{"compound": "matlockite-type SrFBr", "space_group": "P4/nmm", "method": "DFT-PBE", "εs": 10.1}
{"compound": "corundum-type In2O3", "space_group": "R-3c", "system": "+2.25% uniaxial strain along [11-20]", "method": "PET-OMat-S (machine-learned potential)", "atomic volume [Å3/atom]": 13.4, "lab value": "unstrained In2O3 (R-3c): volume = 12.61 Å³/atom (diffraction)"}
{"compound": "KGdCo₂O₆ (potassium gadolinium cobalt oxide)", "space_group": "P4/mmm, No. 123", "system": "cell parameters taken from KScCo₂O₆", "method": "DFT-PBEsol", "DOS near EF (about ±0.2 eV) [states/eV per atom]": 0.634, "spin polarisation in the vicinity of the Fermi level [%]": -46.08, "maximum site-projected spin moment [Bohr magnetons]": 6.782}
{"compound": "VNiAu", "space_group": "Imm2", "method": "rSCAN", "density of states at the Fermi level [states/eV per atom]": 0.696, "average vF [10⁵ m/s]": 3.435}